First-principles data

Br3ClCs2Mg [Immm, orthorhombic]
functional: HSE06+BSE
refractive index at 589 nm with excitons: 1.885

Ca3F8Mg [Immm, orthorhombic]
functional: HSE06+BSE
refractive index at 589 nm with excitons: 1.460

Ca3MgO4 [Cmmm, orthorhombic]
functional: HSE06+BSE
refractive index at 589 nm with excitons: 1.919

chalcopyrite BeSiN2 [I-42d]
functional: HSE06+BSE
refractive index at 589 nm with excitons: 2.161

AlGaHfMgO6 [R3, rhombohedral]
functional: HSE06+BSE
refractive index at 589 nm with excitons: 1.993

ordered Mg0.75Zn0.25SiN2 [C2, monoclinic]
functional: G0W0+BSE
refractive index at 589 nm with excitons: 2.202

CaMg3F8 [Pm-3m]
functional: HSE06+BSE
refractive index at 589 nm with excitons: 1.520

indium pyrosilicate (In2Si2O7) [C2/m, monoclinic]
functional: HSE06+BSE
refractive index at 589 nm with excitons: 1.897

Sc2In2AlGa2N7 [Cm]
functional: HSE06+BSE
refractive index at 589 nm with excitons: 2.912

Mg2InPN4 [Pmn21]
functional: HSE06+BSE
refractive index at 589 nm with excitons: 2.283

zinc metasilicate (ZnSiO3) [Pnma, orthorhombic]
functional: G0W0+BSE
refractive index at 589 nm with excitons: 1.879
experimental value: ZnSiO3 (amorphous): refractive index = 1.65 (at 589 nm)

lead(II) zirconate (PbZrO3) [Amm2, orthorhombic]
functional: HSE06+BSE
refractive index at 589 nm with excitons: 2.588
experimental value: PbZrO3 (Pbam): refractive index = 2.18 (at 589 nm, middle principal value)

Hf2O8SnZr [P-42m, tetragonal]
functional: G0W0+BSE
refractive index at 589 nm with excitons: 2.298

Br6GePb2 [P-31m, trigonal]
functional: G0W0+BSE
refractive index at 589 nm with excitons: 2.434

Mg2InAsN4 [Pmn21]
functional: HSE06+BSE
refractive index at 589 nm with excitons: 2.407

silver thioaluminate (AgAlS2) [Fdd2, orthorhombic]
functional: HSE06+BSE
refractive index at 589 nm with excitons: 2.526
experimental value: AgAlS2 (chalcopyrite, I-42d): refractive index = 2.3

Pb3Sc4O9 [R-3m]
functional: HSE06+BSE
refractive index at 589 nm with excitons: 2.588

AlGaO4Zn [Imma, orthorhombic]
functional: G0W0+BSE
refractive index at 589 nm with excitons: 1.879

delafossite ScAgO2 [R-3m]
functional: HSE06+BSE
refractive index at 589 nm with excitons: 2.428

distrontium silicate (Sr2SiO4) [I4/mmm, tetragonal]
functional: HSE06+BSE
refractive index at 589 nm with excitons: 1.977
experimental value: Sr2SiO4 (phase not stated): refractive index = 1.744 (at 486.1 nm, middle principal value)

Br2Cl2Cs2Mg [I4/mmm, tetragonal]
functional: HSE06+BSE
refractive index at 589 nm with excitons: 1.860

MgSiO3 post-perovskite [Cmcm]
functional: HSE06+BSE
refractive index at 589 nm with excitons: 1.819
experimental value: MgSiO3 (enstatite): refractive index = 1.66 (at 589 nm, single listed value)

spinel magnesium orthogermanate
functional: HSE06+BSE
refractive index at 589 nm with excitons: 1.838
experimental value: refractive index = 1.769 (powder, at 589 nm, grain immersion in white light)

CaZrO3 [I4/mcm]
functional: HSE06+BSE
refractive index at 589 nm with excitons: 2.162
experimental value: CaZrO3 (orthorhombic perovskite, Pnma): refractive index = 2.05 (at 589 nm, least principal value)